First-principles data

Q: What does PBEsol give for a (112̄0) slab of rhombohedral LaMoN₃ (space group R3c, No. 161)?
A: The ionization potential is 5.3 eV.

Task: estimate the r2SCAN+U+rVV10 result for monoclinic MnSnVO₆ (space group P2₁, No. 4).
Answer: calculated Eg (direct) 1.01 eV

Task: estimate the r²SCAN result for monoclinic ZrSiO₄ (space group P2/c, No. 13).
Answer: formation enthalpy -3.2 eV atom⁻¹
Experimentally, ZrSiO4 (zircon, I41/amd) has a formation enthalpy of -2033.4 kJ/mol, or -3.5125 eV/atom.

Q: What does r²SCAN give for tetragonal Ba₂Y₂S₅ (space group I4/mmm, No. 139)?
A: The crystal density is 3.72 g/cm3, the ΔE vs. competing phases is 331 meV atom⁻¹ and the cohesive energy of the solid is 5.15 eV atom⁻¹.

Task: estimate the r²SCAN result for cubic Fe₉S₈ (space group Fm3̄m, No. 225).
Answer: maximum local magnetic moment 3.42 Bohr magnetons, μ0M 0.00 T and abs(P(EF)) 0.00 %

Q: What does r2SCAN+rVV10 give for monoclinic CdOI₂ (space group P2₁/c, No. 14)?
A: The calculated band gap Eg is 2.7 eV.

Q: What does r²SCAN give for monoclinic BeB₂O₄ (space group P2₁/m, No. 11)?
A: The crystal density is 3.15 g/cm3, the ΔE vs. competing phases is 33 meV atom⁻¹ and the cohesive energy of the solid is 6.61 eV atom⁻¹.

Q: What does r²SCAN give for orthorhombic MnCo₂Ga₈ (space group Cmmm, No. 65) (remark: the magnetic order is undecided)?
A: The net magnetization is 0.0 μB/atom.

Q: What does r²SCAN give for HfN (space group P63/mmc)?
A: The formation enthalpy is -1.9 eV atom⁻¹.
In the lab, HfN (Fm-3m) shows a formation enthalpy of -369.3 kJ/mol (298 K).

Q: What does r²SCAN give for Eu2Y2Se5 (space group Pbam)?
A: The atomic volume is 28 Å³ per atom.

Task: estimate the r²SCAN result for monoclinic Ge₂O(BO₃)₂ (space group Cm, No. 8).
Answer: modulus of rigidity (G) 11 GPa and Young's modulus of elasticity 25 GPa

Task: estimate the r²SCAN result for monoclinic Ca₃ZrO₅ (space group C2/m, No. 12).
Answer: formation enthalpy -3.4 eV atom⁻¹

Q: What does G0W0 from r2SCAN, before the exciton give for Zn4B6O13 (space group I-43m)?
A: The calculated QP gap Eg (G₀W₀, no e–h interaction) is 6.56 eV.

Q: What does r²SCAN give for orthorhombic Ti₆Ge₅ (space group Ibam, No. 72)?
A: The bulk modulus is 139 GPa.

Task: estimate the r²SCAN result for a (0001) slab of trigonal NaLiAlGe (space group P3̄m1, No. 164).
Answer: ionization potential 2.3 eV

Q: What does r2SCAN+rVV10 give for tetragonal HgSnAs₂ (space group I4̄2d, No. 122)?
A: The formation enthalpy is 0.0 eV atom⁻¹.

Q: What does r2SCAN+U give for triclinic CrVO₃ (space group P1, No. 1)?
A: The atomic volume is 10 Å³ per atom.

Task: estimate the r2SCAN+rVV10 result for monoclinic CuAu₂GeP₂ (space group Cc, No. 9).
Answer: crystal density 8.48 g/cm3, ΔE vs. competing phases 162 meV atom⁻¹, cohesive energy of the solid 3.79 eV atom⁻¹ and density of states at the Fermi level 0.17 per eV per atom

Q: What does r²SCAN give for tetragonal CaMgCo₂N₂ (space group P4̄m2, No. 115)?
A: The maximum local magnetic moment is 1.38 Bohr magnetons, the μ0M is 0.00 T, the abs(P(EF)) is 0.00 % and the energy gain of the FM state over the most stable alternative spin configuration is -184.6 meV per magnetic atom.

Q: What does rev-vdW-DF2 give for rhombohedral Bi₂Sb₂Te₃ (space group R3̄m, No. 166)?
A: The atomic volume is 34 Å³ per atom.

Task: estimate the r²SCAN result for tetragonal BaTi₂Bi₂ (space group I4/mmm, No. 139).
Answer: formation enthalpy -0.6 eV atom⁻¹

Task: estimate the r²SCAN result for monoclinic NaGeRuO₅ (space group C2/c, No. 15).
Answer: net magnetization 0.0 μB/atom

Q: What does r²SCAN give for a (11̄1) slab of triclinic Rb₃K₄Mg₈Ga₈(NO)F₄₈·H₂O (space group P1, No. 1)?
A: The surface energy γ is 0.5 J/m2.

Q: What does r2SCAN+rVV10 give for rhombohedral ZnTe (space group R3̄, No. 148)?
A: The calculated band gap Eg is 2.0 eV.
Experimentally, ZnTe (F-43m) has a band gap of 2.26 eV (298 K).

Q: What does r²SCAN give for Cu5O4F (space group P1)?
A: The net magnetization is 0.0 μB/atom.

Task: estimate the HSE06 result for MgZn3S4 (space group R-3).
Answer: calculated Eg (direct) 2.64 eV
In experiments on Zn0.75Mg0.25S (alloy, P63mc), the band gap is 3.95 eV (film, 300 K, optical transmission).

Q: What does r²SCAN give for tetragonal ScMnAu₄ (space group P4/mmm, No. 123)?
A: The net magnetization is 0.0 μB/atom.

Q: What does r²SCAN give for monoclinic GaSi₃N₅ (space group P2₁, No. 4)?
A: The net magnetization is 0.0 μB/atom.

Q: What does a test of r2SCAN's magnetic order (no splitting calculated) give for orthorhombic CuCr₃S₅ (space group Pna2₁, No. 33)?
A: The average altermagnetic spin splitting (HSE06) is 0.000 eV.

Task: estimate the r2SCAN+rVV10 result for orthorhombic Zr₂S₅ (space group Cmcm, No. 63).
Answer: crystal density 3.39 g/cm3, ΔE vs. competing phases 60 meV atom⁻¹ and cohesive energy of the solid 5.44 eV atom⁻¹
In the lab, Zr2S5 (phase not stated) shows a density of 4.1 g/cm³.

Task: estimate the r²SCAN result for ScMo2N3 (space group Fdd2).
Answer: atomic volume 10 Å³ per atom

Q: What does r²SCAN give for CaMn3Ge (space group P4/nmm)?
A: The crystal density is 4.86 g/cm3, the ΔE vs. competing phases is 57 meV atom⁻¹, the cohesive energy of the solid is 3.44 eV atom⁻¹ and the density of states at the Fermi level is 0.33 per eV per atom.